{"compound": "SrCP2", "space_group": "R-3m", "method": "GGA-PBEsol", "calculated band gap [eV]": 0.79}
{"compound": "hcp zinc metal", "space_group": "P63/mmc", "system": "-1.2% biaxial strain in the (0001) plane", "method": "GGA-PBE", "calculated band gap [eV]": 0.00, "expt.": "unstrained Zn (P63/mmc): band gap = 0 eV (a metal, no gap)"}
{"compound": "Nb6SnSb", "space_group": "Pm-3", "method": "WC", "calculated band gap [eV]": 0.00}
{"compound": "ThCr2Si2-type BaPd2As2", "space_group": "I4/mmm", "method": "GGA-PBE", "calculated band gap [eV]": 0.00, "expt.": "band gap = 0 eV (a metal, no gap)"}
{"compound": "AuGa2", "space_group": "Fm-3m", "system": "+1.5% uniaxial strain along [001]", "method": "GGA-PBE", "calculated band gap [eV]": 0.00, "expt.": "unstrained AuGa2 (CaF2 type, Fm-3m): band gap = 0 eV (a metal, no gap)"}
{"compound": "zinc-blende gallium(III) phosphide", "system": "-0.5% biaxial strain in the (001) plane", "method": "GGA-PBEsol", "calculated band gap [eV]": 1.41, "expt.": "unstrained GaP (F-43m): band gap = 2.24 eV (300 K)"}
{"compound": "Cu2RhPt", "space_group": "P4mm", "method": "r²SCAN", "calculated band gap [eV]": 0.00}
{"compound": "zinc-blende gallium(III) antimonide", "system": "at 6 GPa", "method": "PBE+D3(BJ)", "calculated band gap [eV]": 0.60, "expt.": "GaSb (F-43m) at ambient pressure: band gap = 0.67 eV (direct)"}
{"compound": "ZnO", "space_group": "F-43m", "method": "PBE0@PBE", "calculated band gap [eV]": 3.17, "expt.": "band gap = 3.27 eV (zinc blende)"}
{"compound": "CdZnSe2", "space_group": "P3m1", "method": "HSE03", "calculated band gap [eV]": 1.60, "expt.": "CdZnSe2 (alloy, F-43m): band gap = 2.1 eV (experimental value quoted from Adachi's 2009 compilation)"}
{"compound": "zinc(II) selenide", "space_group": "Cmc21", "method": "PBE+D3", "calculated band gap [eV]": 1.46, "expt.": "ZnSe (cubic, F-43m): band gap = 2.67 eV (300 K)"}
{"compound": "α-alane (aluminium hydride)", "system": "at 4.5 GPa", "method": "HSE06@PBE", "calculated band gap [eV]": 3.86, "expt.": "AlH3 (R-3c) at ambient pressure: optical gap = 3.72 eV (powder, UV-vis diffuse reflectance absorption edge)"}
{"compound": "AlIn2N2P", "space_group": "I-4m2", "method": "revTPSS", "calculated band gap [eV]": 0.00}
{"compound": "TaVN", "space_group": "P3m1", "method": "r²SCAN", "calculated band gap [eV]": 0.00}
{"compound": "wurtzite gallium(III) nitride", "system": "-1% biaxial strain in the (0001) plane", "method": "GW (G0W0 from PBEsol)", "calculated band gap [eV]": 3.21, "expt.": "unstrained GaN (wurtzite, P63mc): band gap = 3.44 eV (300 K)"}
{"compound": "Zn2STe", "space_group": "P3m1", "system": "-2% biaxial strain in the (0001) plane", "method": "GGA-PBEsol", "remark": "doubtful: the gap is so narrow that the bands may be crossed or inverted", "calculated band gap [eV]": 0.14, "expt.": "unstrained ZnS0.5Te0.5 (alloy): band gap = 2.36 eV"}